| compound | space group | system | experiment | method | remark | result |
|---|---|---|---|---|---|---|
| olivine cobalt orthosilicate | - | - | bulk modulus = 148.2 GPa (ultrasonic resonance) | B3LYP | - | bulk modulus B 138 GPa |
| L21 Pd2TiSn | - | - | a = 6.335 Å (cubic MnCu2Al-type full Heusler, 300 K, powder XRD) | r2SCAN+rVV10 | - | unit cell dimension a 6.394 angstrom |
| AgIO3 (silver iodate) | #29 | - | band gap = 3.4 eV (approximate value) | HSEsol | - | calculated smallest direct band-gap energy Eg,dir 3.96 eV |
| reedmergnerite (NaSi3BO8) | - | - | - | HSE | - | C33 114 GPa; C44 59.8 GPa; C66 38.2 GPa |
| NaCl-type lanthanum nitride | - | - | volume = 18.30 Å³/atom (diffraction) | LAK | - | mean atomic volume 19.2 Å³ per atom |
| Tl2TeI6 | P21/c | - | optical gap = 1.47 eV (optical) | B3LYP | it relaxed far from the starting structure | calculated bandgap energy 2.90 eV |
| In(OH)3 (indium hydroxide) | #148 | - | In(OH)3 (Im-3): formation enthalpy = -895 kJ/mol (298 K) | optB86b-vdW | - | formation energy per atom -1.31 eV atom⁻¹ |
| BaGa2Ge2O8 | #14 | - | - | revPBE+D3 | of the electrons alone, at long wavelengths | refractive index 1.76; birefringence 0.0320 |
| pyrite-type rhodium diselenide | #205 | - | a = 6.002 Å (pyrite, 66.7 at.% Se, X-ray powder diffraction) | B3LYP | - | unit cell dimension a 6.150 angstrom |
| C-type scandia | - | - | formation enthalpy = -1908 kJ/mol, or -3.9557 eV/atom | r2SCANh | - | formation energy per atom -3.90 eV atom⁻¹ |
| rock-salt TiN | Fm-3m | - | shear modulus = 192 GPa (cubic), Young's modulus = 450 GPa (298 K), Poisson's ratio = 0.19 (polycrystal, 298 K), C11 = 625 GPa (cubic), C12 = 165 GPa (cubic) | revPBE+D3 | - | modulus of elasticity in shear (isotropic) 210 GPa; isotropic Young's modulus 511 GPa; polycrystalline Poisson's ratio ν 0.219; C11 683 GPa; C12 114 GPa; C13 114 GPa |
| LaCuOTe (lanthanum copper oxytelluride) | #129 | - | a = 4.181, c = 9.344 Å | HSE | - | unit cell dimension a 4.174 angstrom; c-axis length 9.430 angstrom |
| rock-salt strontium selenide | #225 | - | - | optB86b-vdW | - | modulus of elasticity in shear (isotropic) 29.3 GPa; isotropic Young's modulus 72.1 GPa; polycrystalline Poisson's ratio ν 0.232; C11 107 GPa; C12 13.7 GPa; C13 13.7 GPa |
| Rb2Cu2TiS4 | #132 | - | volume = 22.95 Å³/atom (153 K, diffraction) | vdW-DF-cx | - | mean atomic volume 22.4 Å³ per atom |
| beta-ruthenium tetraphosphide | #2 | - | volume = 15.44 Å³/atom (diffraction) | r²SCAN | - | mean atomic volume 15.7 Å³ per atom |
| NaBa2Cu3S5 | #12 | - | - | r2SCAN+rVV10 | - | unit cell dimension a 16.427 angstrom; lattice parameter b 5.488 angstrom; c-axis length 10.344 angstrom; ∠(a, c) 98.47 deg |
| BiCu3O2(SeO3)2Cl | Pmmn | - | - | r2SCAN+U+rVV10 | - | calculated smallest direct band-gap energy Eg,dir 1.97 eV |
| Pb2MnO4 | P-421c | - | - | BEEF-vdW | in its own antiferromagnetic order | net spin moment 0.00 μB per atom |
| stolzite (PWO) | - | - | bulk modulus = 64 GPa (scheelite type, 298 K, K' fixed at 4) | GGA-PBEsol | - | bulk modulus B 75 GPa |
| K2Ce(PO4)2 | #141 | - | - | optB88-vdW | - | formation energy per atom -2.74 eV atom⁻¹ |
| CsCl-type cesium iodide | #221 | - | zone-centre TO phonon = 62 cm⁻¹ (infrared reflectivity oscillator fit) | PET-OMat, harmonic, on a structure that the potential relaxed and DFT didn't | - | TO(Γ) frequency 45.7 cm⁻¹ |
| Sr2CuO2Cl2 | I4/mmm | - | a = 3.975, c = 15.618 Å (diffraction) | HSE06+D3 | - | unit cell dimension a 3.931 angstrom; c-axis length 15.301 angstrom |
| marcasite-type FeSe2 | Pnnm | - | - | r2SCANh | - | calculated smallest direct band-gap energy Eg,dir 2.28 eV |
| spinel FeCr2S4 | Fd-3m | - | - | LAK | - | calculated bandgap energy 0.59 eV |
| In4Se3 (tetraindium triselenide) | #58 | - | - | SCAN | - | mean atomic volume 28.5 Å³ per atom |
| orthorhombic bismuth tantalate | - | - | - | RPBE | of the electrons alone, at long wavelengths | refractive index 2.36; birefringence 0.0599 |
| Cs3Bi2I6Cl3 | P-3m1 | on the r2SCAN+rVV10 structure | band gap = 2.07 eV | HISS | - | calculated bandgap energy 2.87 eV |
| Sm2O3 (samaria) | #12 | - | a = 14.16, b = 3.621, c = 8.84 Å (powder X-ray diffraction, on the paper's own axes) | GGA-PBE | - | unit cell dimension a 14.387 angstrom; lattice parameter b 3.627 angstrom; c-axis length 8.912 angstrom; ∠(a, c) 100.26 deg |
| β-magnesium molybdate | - | - | - | r²SCAN | - | unit cell dimension a 10.289 angstrom; lattice parameter b 9.276 angstrom; c-axis length 7.042 angstrom; ∠(a, c) 107.12 deg |
| V2CAs | #194 | - | - | BEEF-vdW | - | net spin moment 0.00 μB per atom |
| delta-NaAsSe2 | - | - | NaAsSe2 (gamma, monoclinic Pc): band gap = 1.87 eV (powder, 300 K, diffuse reflectance) | GGA-PBEsol | - | calculated bandgap energy 1.02 eV |
| AlB2-type ZrB2 | P6/mmm | - | volume = 10.18 Å³/atom (diffraction) | MACE-MPA-0 (a learned potential that was trained on PBE), at its own relaxed structure and not DFT's | - | mean atomic volume 10.4 Å³ per atom |